DFT results

compound; space group; experimental value; theory; V/N [Å³/atom]
NaSb; P21/c; volume = 29.80 Å³/atom (diffraction); revPBE+D3; 27